Calculated properties

1. barium calcium zirconium oxide (BaCaZr2O6) (space group P4/mmm): MACE-MPA-0 (machine-learned potential) heat of formation -3.30 eV/atom
2. TaNbCo6 intermetallic (space group P4/mmm), at 12 GPa: PET-OMAD-S (machine-learned potential) V/N 11.0 Å³ per atom
3. lead(II) oxide (PbO), two-dimensional crystal: PBE lattice constant a 4.048 angstrom, mean nearest-neighbour distance 2.352 angstrom, thickness between the outermost atoms 2.396 angstrom
4. orthorhombic WSnO4: PBEsol V/N 13.6 Å³ per atom [lab value: volume = 13.65 Å³/atom (diffraction)]